Computed values

With DFT (PBE), we obtain for purple plague (Al₂Au) (space group No. 225) a V/N of 18.6 Å³ per atom. In experiments on it, the volume is 18.00 Å³/atom (diffraction).
With r2SCAN meta-GGA, we obtain for InGa₂Sb₂As (space group No. 156) (at 6 gigapascals) a V/N of 26.3 Å³ per atom.
Calculations on Hg2TeS (space group P-4m2) with PET-OMAD-S (machine-learned potential) yield a V/N of 29.8 Å³ per atom.
With DFT (PBEsol), we obtain for W₈SiCN₆ (space group No. 42) (under uniaxial strain of -3% in the [100] direction) a V/N of 10.6 Å³ per atom.